First-principles data

Compound	Space group	System	Functional	Result	experiment
Ni₂SiO₄	Fd3̄m, No. 227	-	HSE06 hybrid DFT	largest local moment 1.72 μ_B; volume magnetization μ0M 0.00 T; E(lowest non-FM order) − E(FM) -1 meV per magnetic atom	Ni2SiO4 (Pnma): ordered moment = 2.03 μB (for Ni, 2 K, neutron powder diffraction)
Al₂CdO₄	Pnma, No. 62	-	r2SCAN meta-GGA	D_calc 5.82 g/cm^3; E_compound − E_competing phases 49 meV per atom; E_coh 5.48 eV per atom	-
TlZr₃B₅	R3̄m, No. 166	-	r2SCAN meta-GGA	formation energy per atom -0.88 eV per atom	-
CuPd₃RhSc₅	P4/nmm, No. 129	-	r2SCAN meta-GGA	G 42 GPa; modulus of elasticity 111 GPa	-
Bi₂Ta₄Ti₂Na	I4/mmm, No. 139	-	r2SCAN meta-GGA	bulk elastic modulus 79 GPa	-
BiTlO₃	Pca2₁, No. 29	(010) face	r²SCAN+rVV10	specific surface energy 0.66 J/m²	-
Au₂Cu₆Pd₄Y	Immm, No. 71	(001) face	RPBE	DFT-RPBE adsorption energy E_ads of O 0.33 eV; *CO adsorption energy ΔE from RPBE -1.02 eV; DFT-RPBE adsorption energy of atomic oxygen minus that of CO 1.35 eV	-
LuLaO₃	R3c, No. 161	-	r2SCAN meta-GGA	G 64 GPa; modulus of elasticity 166 GPa	-
Y12Co4H	P1	-	r2SCAN meta-GGA	D_calc 5.07 g/cm^3; E_coh 4.24 eV per atom; density of states at the Fermi energy 0.912 per eV per atom	-
AlPt₅Sc₂	Pbam, No. 55	(100) face	r2SCAN meta-GGA	work function φ 4.04 eV	-
CoCaO₂	R3̄m, No. 166	-	r2SCAN meta-GGA	largest local moment 2.59 μ_B; volume magnetization μ0M 0.00 T; E(lowest non-FM order) − E(FM) -1 meV per magnetic atom	-
K2SbOF5	P31	-	HSE06 hybrid DFT	computed Eg^dir 4.96 eV; computed electronic band gap Eg with SOC included 4.96 eV	-
Si₅O₄N₄	Pmc2₁, No. 26	-	DFT (PBEsol)	V/N 12.1 Å^3/atom	-
ReCsSiN₄	P3̄m1, No. 164	(0001) face	r²SCAN+rVV10	specific surface energy 0.32 J/m²	-
AlF₃	P6/mmm, No. 191	-	r2SCAN meta-GGA	G 63 GPa; modulus of elasticity 159 GPa	-
RbReO4	I41/a	(114) surface	r2SCAN meta-GGA	specific surface energy 0.21 J/m²	-
GaZnPS	R3m, No. 160	-	r²SCAN+rVV10	bulk elastic modulus 85 GPa	-
Re₃WON₇H₄	P3m1, No. 156	-	r²SCAN+rVV10	formation energy per atom -0.49 eV per atom	-
Al₇Si₁₆BC₁₆N₈	P3m1, No. 156	-	HSE06 hybrid DFT	total magnetic moment per atom 0.00 Bohr magnetons per atom	-
InMn₃Bi₂O₁₁	Pn3̄, No. 201	(100) face	r2SCAN meta-GGA	work function φ 5.79 eV	-
PdCoFe	P4mm, No. 99	-	r2SCAN meta-GGA	G 76 GPa; modulus of elasticity 201 GPa	-
Bi₃Y₂Ba₂	R3̄m, No. 166	scheme: MBD-FI, parts: layers	HSE06 without dispersion (on r²SCAN+rVV10's structures)	HSE06 interlayer binding energy without van der Waals correction 29.2 meV Å⁻²	-
NiGeO₂	P1, No. 1	(011) face	r²SCAN+U	specific surface energy 0.77 J/m²	-
Mn₂K₃F₇	I4/mmm, No. 139	-	r²SCAN+rVV10	largest local moment 4.18 μ_B; volume magnetization μ0M 0.00 T; E(lowest non-FM order) − E(FM) -47.9 meV per magnetic atom	-